compound	symmetry	system	expt.	functional	result
rhombohedral GaInPSb	R3m, #160	-	-	r²SCAN	min. optical phonon freq. at Γ (imag. as negative) 34.83 cm^-1
Sc3Hf2AlRh6	Immm	-3.6% biaxial strain in the (010) plane, other dimensions held	-	v2-sregTM	density of states within about 0.4 eV of the Fermi energy 0.587 states/eV per atom
CaNiCu2	R3m	-	-	HSE	min. optical phonon freq. at Γ (imag. as negative) 85.92 cm^-1
orthorhombic Zn4CuPdLa2	Amm2, #38	-	-	GGA-PBEsol	mean atomic volume 18.8 Å^3/atom
rhombohedral AcCsOSe	R3m, #160	-	-	r²SCAN	theoretical band-gap energy 2.26 eV
tetragonal Cu2YLaO2Te2	P4mm, #99	-	-	r²SCAN	elastic stiffness c44 -6.72 GPa
Ru2Pd4NiPtGe4	I-42m	-	-	r2SCAN+rVV10	density of states within about 0.4 eV of the Fermi energy 0.695 states/eV per atom
monoclinic IrV	P21/m, #11	on the lattice of NbIr	-	r²SCAN	theoretical band-gap energy 0.00 eV
tetragonal Zn2AsBr	I-42d, #122	-	-	r²SCAN	min. optical phonon freq. at Γ (imag. as negative) 37.45 cm^-1; average high-frequency dielectric constant 6.338; mean long-wavelength refractive index 2.518
Sr3V2O8	R-3m	-3.6% biaxial strain in the (0001) plane	unstrained Sr3V2O8 (R-3m): volume 14.10 Å³/atom (diffraction)	r²SCAN	mean atomic volume 13.4 Å^3/atom
cubic GaCuPtIr	F-43m, #216	-	-	GGA-PBEsol	bulk modulus K 239 GPa
SrMgInZn	R3m	-	-	BEEF-vdW	mean atomic volume 28.7 Å^3/atom